First-principles data

Calculations on Lu2NiSn2 in C2/m, No. 12 with r2SCAN+rVV10 yield an average volume per atom of 21.6 A^3/atom.
Calculations on NbCuGe in P4/nmm, No. 129 with DFT-r2SCAN yield an average volume per atom of 14.7 A^3/atom.
With DFT-HSE06, we obtain for Tl2SnS3 in Cmcm an average volume per atom of 29.2 A^3/atom. Experiment gives Tl2SnS3 (C2/m) a volume of 27.15 Å³/atom (diffraction).
With DFT-r2SCAN, we obtain for PrNi in Cmcm an average volume per atom of 22.2 A^3/atom. In experiments on PrNi (Cmcm), the volume is 22.06 Å³/atom (diffraction).
Calculations on NaAuTe in P6_3/mmc, No. 194 with DFT-r2SCAN yield an average volume per atom of 26.6 A^3/atom. When NaAuTe (P63/mmc) is measured, the volume is 25.54 Å³/atom (diffraction).
With DFT-r2SCAN, we obtain for CuIn2PS2 in I-4m2, No. 119 an average volume per atom of 22.7 A^3/atom.
With r2SCANh, we obtain for BaSc2(TeO3)4 in P-1, No. 2 an average volume per atom of 16.9 A^3/atom.
With DFT-r2SCAN, we obtain for ScInTe3 in C2/m, No. 12 an average volume per atom of 33.7 A^3/atom.